compound  space group  case  method  remark  result  lab value
rhombohedral CdCl<sub>2</sub>  R-3m  isolated sheet, 3-layer stack  HSE06@PBE  -  calculated band gap E<sub>g</sub> 5.01 eV  bulk CdCl2 (R-3m): band gap 6.4 eV (single crystal, near-normal-incidence reflectance)
orthorhombic TaWMoSi<sub>6</sub>  Fmm2  -  BLYP  doubtful: the average over energy may be far from the value at the Fermi level itself, and can even change the other way  near-Fermi-level density of states (DOS, window half-width ≈ 0.4 eV) 0.259 states/eV per atom  -
HfTiGeSi3  C2  -  DFT-PBEsol  -  lattice parameter a 4.935 Å; b lattice parameter 8.439 Å; unit cell dimension c 5.032 Å; volumetric mass density 6.968 g/cc; nearest-neighbor distance averaged over all atoms 2.600 Å; interaxial angle β in the conventional cell 119.4 degrees  -
hexagonal Nb<sub>5</sub>C<sub>2</sub>N<sub>3</sub>  P-6m2  B on the C site (B<sub>C</sub>), 1 of 8 replaced  DFT-r2SCAN  -  substitutional energy 1.46 eV  -
CoCu  C2/m  (100) surface, 4.0 Å film  PET-OMat-S (machine-learned potential)  -  surface energy per unit area 1.76 J/m^2  -
rhombohedral NiSnBr<sub>6</sub>  R3  isolated sheet, layer count 1  PW91  -  conduction band minimum below the vacuum level 5.17 eV  -
orthorhombic HfZr<sub>3</sub>N<sub>4</sub>  Imm2  neutral Hf vacancy (V<sub>Hf</sub>), 32-atom cell, chemical potentials of the pure elements  DFT-PBEsol  -  formation energy E<sub>f</sub> 4.67 eV  -
tetragonal MoCSi  I4mm  Ga on the C site (Ga<sub>C</sub>), 1 of 9 replaced  DFT-r2SCAN  -  near-Fermi-level density of states (DOS, window half-width ≈ 0.4 eV) 0.509 states/eV per atom  -
tetragonal Cu<sub>2</sub>AlGaSe<sub>4</sub>  I-4  -  DFT-PBE  -  calculated band gap E<sub>g</sub> 0.39 eV  CuAl0.5Ga0.5Se2 (alloy): band gap 2.21 eV (single crystal, 10 K, from A exciton series, wavelength-modulated reflectivity)
WMo2S3Se3  Cm  -  WC  -  calculated widest band gap in the vicinity of the Fermi level 0.734 eV; calculated HOMO-LUMO gap 0.734 eV  -
1T-PtSe<sub>2</sub>  P-3m1  neutral Pt vacancy (V<sub>Pt</sub>), biaxial ε<sub>∥</sub> = -2% on (0001), 27 atoms/cell  DFT-PBE  -  near-Fermi-level density of states (DOS, window half-width ≈ 0.4 eV) 0.290 states/eV per atom  -
fcc Pb  -  -  DFT-PBE  -  bulk modulus B 41 GPa  bulk modulus 43.4 GPa (single crystal, from single-crystal elastic constants)